DFT results

We ran PBE+D3(BJ) on NbSeTe [P-6m2, No. 187] (P-6m2 order with 35% unlike pairs) (remark: doubtful) and found that its electronic DOS in a window of about ±0.4 eV centered on the Fermi energy is 0.806 states/eV per atom.
We ran LDA on Nb5P6 (niobium phosphide) [P6_3/mcm, No. 193] and found that its electronic DOS in a window of about ±0.4 eV centered on the Fermi energy is 0.444 states/eV per atom.
When Ru8N5 (ruthenium nitride) [P4/mmm, No. 123] (on the lattice of Ta8N5) is calculated with PBEsol, the electronic DOS in a window of about ±0.4 eV centered on the Fermi energy is 1.389 states/eV per atom, the spin polarisation in the vicinity of the Fermi level is -1.40 % and the maximum local spin moment is 0.437 Bohr magnetons.
When PtNi3Si4 (platinum nickel silicide) [Pm, No. 6] (-1.6% biaxial strain in the (001) plane) is calculated with PBE, the electronic DOS in a window of about ±0.4 eV centered on the Fermi energy is 0.292 states/eV per atom.
We ran PBEsol on AsIn3NSb [P3m1, No. 156] (at 0.5 GPa) and found that its electronic DOS in a window of about ±0.4 eV centered on the Fermi energy is 0.153 states/eV per atom.
We ran r2SCAN on ordered W0.5Mo0.5N [Cc, No. 9] (-3% biaxial strain in the (001) plane) and found that its electronic DOS in a window of about ±0.4 eV centered on the Fermi energy is 0.387 states/eV per atom and its average of the two in-plane principal stresses (tension taken as positive) is -18.04 GPa.
When TaNbC2 [P-6] (+2.4% biaxial strain in the (0001) plane, other dimensions held) is calculated with PBEsol, the electronic DOS in a window of about ±0.4 eV centered on the Fermi energy is 0.550 states/eV per atom, the strain energy Es is 21.29 meV/atom and the average of the two in-plane principal stresses (tension taken as positive) is 11.20 GPa.
When Pd3Ni5Si8 (palladium nickel silicide) [Pm, No. 6] is calculated with PW91, the electronic DOS in a window of about ±0.4 eV centered on the Fermi energy is 0.299 states/eV per atom.
When Ge5Si6Sn [P3m1, No. 156] (+1% uniaxial strain along [0001]) is calculated with rev-vdW-DF2, the electronic DOS in a window of about ±0.4 eV centered on the Fermi energy is 0.075 states/eV per atom.
When La2Ag3Au3Al4 [Amm2] is calculated with PBEsol, the electronic DOS in a window of about ±0.4 eV centered on the Fermi energy is 0.438 states/eV per atom.
When PbGa4Te7 [P-3m1] (-3% biaxial strain in the (0001) plane) is calculated with PBE+D3(BJ), the electronic DOS in a window of about ±0.4 eV centered on the Fermi energy is 0.429 states/eV per atom, the strain energy Es is 11.42 meV/atom and the average of the two in-plane principal stresses (tension taken as positive) is -2.074 GPa.
When La2TiAl3O9 [Cmmm] (at 3 GPa) is calculated with PBEsol, the electronic DOS in a window of about ±0.4 eV centered on the Fermi energy is 0.172 states/eV per atom, the spin polarisation in the vicinity of the Fermi level is 99.17 % and the maximum local spin moment is 0.944 Bohr magnetons.
We ran PBE on Mo3ReS8 [P-6m2] and found that its electronic DOS in a window of about ±0.4 eV centered on the Fermi energy is 0.255 states/eV per atom, its spin polarisation in the vicinity of the Fermi level is 12.49 % and its maximum local spin moment is 0.278 Bohr magnetons.
We ran PBE on CuCo5S8 [F-43m] (+1% biaxial strain in the (111) plane) and found that its electronic DOS in a window of about ±0.4 eV centered on the Fermi energy is 0.576 states/eV per atom.
When HfZr2MoB8 (hafnium zirconium molybdenum boride) [Pmmm, No. 47] is calculated with AM05, the electronic DOS in a window of about ±0.4 eV centered on the Fermi energy is 0.244 states/eV per atom.
When ScAuGe (scandium gold germanide) [P4/nmm, No. 129] is calculated with SCAN, the electronic DOS in a window of about ±0.4 eV centered on the Fermi energy is 0.483 states/eV per atom.
When TiPt7Si5Ge3 [Pm] is calculated with LAK, the electronic DOS in a window of about ±0.4 eV centered on the Fermi energy is 0.353 states/eV per atom.
We ran r2SCAN on TaNb5C6 (tantalum niobium carbide) [P-6, No. 174] (-2% biaxial strain in the (0001) plane) (remark: doubtful: the cell's symmetry or starting geometry may have kept it from a lower structure) and found that its electronic DOS in a window of about ±0.4 eV centered on the Fermi energy is 0.488 states/eV per atom, its strain energy Es is 13.17 meV/atom and its average of the two in-plane principal stresses (tension taken as positive) is -7.597 GPa.
When mu-Fe7Nb6 [R-3m, No. 166] (+2% biaxial strain in the (0001) plane) is calculated with PBEsol, the electronic DOS in a window of about ±0.4 eV centered on the Fermi energy is 1.188 states/eV per atom, the spin polarisation in the vicinity of the Fermi level is -7.39 % and the maximum local spin moment is 1.835 Bohr magnetons.
When thiospinel CuS4V2 (at 1.5 GPa) is calculated with LDA, the electronic DOS in a window of about ±0.4 eV centered on the Fermi energy is 0.845 states/eV per atom, the spin polarisation in the vicinity of the Fermi level is 56.16 % and the maximum local spin moment is 1.433 Bohr magnetons.
Experiment gives Ca2RuO4 (Pbca) an ordered moment of 1.3 μB (for Ru, by neutron diffraction, on a powder). We ran LDA on Ca2RuO4 (calcium ruthenium oxide) [Cmce, No. 64] (+1.5% uniaxial strain along [010]) and found that its electronic DOS in a window of about ±0.4 eV centered on the Fermi energy is 0.469 states/eV per atom, its spin polarisation in the vicinity of the Fermi level is -7.27 % and its maximum local spin moment is 0.659 Bohr magnetons.
We ran PBE+D3(BJ) on pyrite-type CuS2 (started as Pbca) and found that its electronic DOS in a window of about ±0.4 eV centered on the Fermi energy is 0.482 states/eV per atom and its total energy with respect to the Pnnm structure is -3.42 meV/atom.
When HfNb3O8 (hafnium niobium oxide) [Immm, No. 71] is calculated with LAK, the electronic DOS in a window of about ±0.4 eV centered on the Fermi energy is 0.374 states/eV per atom.
We ran PBEsol on Fe3Ge5HfMn3Si [P2, No. 3] (+0.8% biaxial strain in the (100) plane) and found that its electronic DOS in a window of about ±0.4 eV centered on the Fermi energy is 0.681 states/eV per atom, its spin polarisation in the vicinity of the Fermi level is -23.89 %, its maximum local spin moment is 1.829 Bohr magnetons, its strain energy Es is 1.995 meV/atom and its average of the two in-plane principal stresses (tension taken as positive) is 2.971 GPa.